First-principles data

Crystal	Symmetry	System	Functional	Remark	Cell volume per atom [Å^3/atom]	measured
Ge5Sn	P2/m, monoclinic	-	SevenNet-l3i5 (machine-learned potential)	-	25.5	-
NaLiI6O16	P-4, tetragonal	-0.8% biaxial strain in the (100) plane	DFT-PBE	doubtful: the cells may differ in a second way, such as a distortion that only some of them made, so their differences needn't come from the stated change	16.5	-
InGaAl2P4	P3m1, trigonal	-	GFN1-xTB (tight binding)	-	22.8	-
NaMgAs	P4/nmm	-	SevenNet-0 (machine-learned potential)	-	23.4	volume 23.18 Å³/atom (diffraction)
ST12 Ge	-	+1.2% uniaxial strain along [110]	DFT-PBE	-	21.7	unstrained Ge (P43212): volume 20.45 Å³/atom (diffraction)
CdZnSSe	Cm, monoclinic	-	DFT (LDA)	-	23.0	-
Mg4As2O9	P-3	at 8 GPa	SevenNet-0 (machine-learned potential)	-	9.7	-
CoAl	P6_3/mmc, hexagonal	-	DFT-PBEsol	-	11.9	-
TaSi2	Cmcm, orthorhombic	-	MACE-MPA-0 (machine-learned potential)	-	14.5	TaSi2 (P6422): volume 14.47 Å³/atom (diffraction)
B4NAs3	Pmm2	-	PET-MAD-S 1.6+D3(BJ) (machine-learned potential)	-	11.4	-
BaNi2As2	C2/m	+1.6% biaxial strain in the (001) plane	PET-OMat-S (machine-learned potential)	-	20.7	-
Pt2PdNiGe4	Pm, monoclinic	-	PET-OMat-S (machine-learned potential)	-	16.1	-
PbSi3CGe3	Pmm2	-1% biaxial strain in the (100) plane	PET-OMAD-S (machine-learned potential)	-	19.3	-
TiGeSi2O8	Imm2	-	MACE-MPA-0 (machine-learned potential)	-	9.1	-
Zr3Mo3C4Si2	P-3m1, trigonal	-	SevenNet-l3i5 (machine-learned potential)	-	13.5	-
zircon-type YAsO4	-	-0.8% uniaxial strain along [100]	PET-MAD-S 1.6+D3(BJ) (machine-learned potential)	-	12.9	unstrained YAsO4 (I41/amd): volume 12.40 Å³/atom (diffraction)